DFT results

* NbVI6 (P-31m): LAK magnetic moment 0.25 μB per atom
* FeZn7 (Fm-3m): MACE-MPA-0 (machine-learned potential) Voigt–Reuss–Hill shear modulus 33.35 GPa, VRH Young's modulus 88.90 GPa, elastic constant C11 119.0 GPa, elastic constant C12 73.54 GPa, elastic constant C44 43.13 GPa, Poisson's ratio νH in the Hill approximation 0.333
* SrNi2SiGe (I4mm): DFT-PBEsol E_f -0.58 eV per atom
* PdO2F2 (P-1), at 2 GPa: GW (G0W0@r²SCAN) calculated electronic band gap 2.56 eV
* Cs2PbHfSe4 (P2/m): DFT-HSE06 calculated electronic band gap 1.25 eV
* BaAu2P4 (Fddd), pressurized to 4 GPa: DFT-PBEsol volume 20.6 Å^3/atom; vs observed: BaAu2P4 (Fddd) at ambient pressure: volume = 22.54 Å³/atom (293 K, diffraction)
* Pb3CdSe4 (P4/mmm): r²SCAN-L E_f -0.64 eV per atom
* Au9CuNi2 (Cmmm), in the Au9CuAg2 lattice: r²SCAN+rVV10 calculated electronic band gap 0.00 eV
* SrLaRu2Pb2 (P4mm): r²SCAN+SOC (remark: doubtful: the average over energy may be far from the value at the Fermi level itself, and can even change the other way) N(E) within ~0.2 eV of EF 0.735 states/eV per atom
* CaAl2As2 (R-3m), sheared by +1.8% between the [1-100] and [11-20] axes: r²SCAN-L calculated minimum vertical band gap 1.323 eV
* Fe3Co3Pd4 (P3m1): rVV10 magnetic moment 1.43 μB per atom
* V3Si4Ge2 (C2): DFT-PBEsol N(E) within ~0.2 eV of EF 0.599 states/eV per atom